Computed values

TiGa2 in I4/mmm / r2SCAN meta-GGA / formation energy from the elements: -0.2 eV per atom
tetragonal LaC2 in I4/mmm, +1.2% biaxial strain in the (001) plane / r2SCAN meta-GGA / strain perpendicular to the (001) plane: -0.170 %
AlB2-type TaB2 in P6/mmm, No. 191, at 9 gigapascals / DFT (PBE) (remark: without LO-TO splitting) / highest optical phonon frequency at Γ: 826 1/cm
zinc blende BeS, uniaxially strained by -3% along [111] / DFT (PBE) / min. optical phonon freq. at Γ (imag. as negative): 565.5 1/cm
MoCu2Al in F-43m / DFT (PBE) / formation energy from the elements: 0.2 eV per atom
CoAl3 in P4/mmm, No. 123 / PET-OMAD-S (machine-learned potential) / C44: 15.14 GPa / VRH Poisson's ratio: 0.335
GaAlPSb in Pmm2, No. 25, uniaxially strained by -3.6% along [010] / PET-OMat-S (machine-learned potential) / E(ε) − E(0): 10.59 meV atom⁻¹ / σ_uniaxial (tensile > 0): -3.699 GPa
antiperovskite Sc3InB / DFT (PBEsol) / volume per atom: 20 A^3/atom; vs measured: volume 18.96 Å³/atom (diffraction)